First-principles data

- trigonal MnKSbI6 (11-20) (P312, trigonal), 11.3 Å thick film: HISS (remark: doubtful: the result may have an error that comes from the set-up or the analysis) largest on-site spin moment 4.706 Bohr magnetons
- ilmenite NiTiO3 (R-3), (11-20) surface, 10.0 Å film: GGA-PBEsol (remark: not the ground state) largest on-site spin moment 1.519 Bohr magnetons
- monoclinic VSiO3 (001) (C2/c, monoclinic), 9.9 Å thick film: GGA-PBEsol (remark: not the ground state) largest on-site spin moment 2.064 Bohr magnetons
- orthorhombic ReWNb2Se8 (Pmm2, orthorhombic): r2SCAN+D3(BJ) largest on-site spin moment 0.471 Bohr magnetons
- D019 InNi3 (0001), 6.2 Å thick film: r²SCAN largest on-site spin moment 0.618 Bohr magnetons
- orthorhombic Mn4Sr2SiGe3 (Amm2, orthorhombic): optB86b-vdW (remark: doubtful: the result may owe much to the strain of another method's geometry) largest on-site spin moment 3.197 Bohr magnetons
- PbFCl-type BaFI, neutral I vacancy (V_{I}), 24 atoms per supercell: r²SCAN largest on-site spin moment 0.015 Bohr magnetons
- β-Pu2O3: r²SCAN largest on-site spin moment 4.328 Bohr magnetons; vs measured: ordered moment 0.6 μB (powder, for Pu, neutron diffraction below the Neel temperature of 19 K)
- triclinic CuLi6B4O10 (P1, triclinic): PBEsol+U largest on-site spin moment 0.656 Bohr magnetons
- monoclinic WNiO4: GGA-PBEsol (remark: not the ground state) largest on-site spin moment 1.528 Bohr magnetons; vs measured: ordered moment 2.25 μB (single crystal, for Ni, single-crystal neutron diffraction)
- trigonal PtIrBaO6 (11-20) (P312, trigonal), 7.9 Å thick film: GGA-PBEsol largest on-site spin moment 0.569 Bohr magnetons
- rhombohedral MnCa2I6 (R-3, rhombohedral), 2D sheet, layer count 2: PBEsol+SOC largest on-site spin moment 4.363 Bohr magnetons, magnitude of the largest atomic orbital magnetic moment 0.024 Bohr magnetons
- tetragonal AlNi8 (I4/mmm, tetragonal): HSE largest on-site spin moment 0.822 Bohr magnetons
- Cs2AuMnBr6 (I4/mmm): r2SCAN+SOC largest on-site spin moment 3.998 Bohr magnetons, magnitude of the largest atomic orbital magnetic moment 0.030 Bohr magnetons
- hexagonal HgMnSe2 (P6_3/mmc, hexagonal): HSE largest on-site spin moment 3.728 Bohr magnetons
- cubic RhNaF6 (001) (Fm-3m, cubic), 12.5 Å thick film: r2SCAN+rVV10 largest on-site spin moment 1.116 Bohr magnetons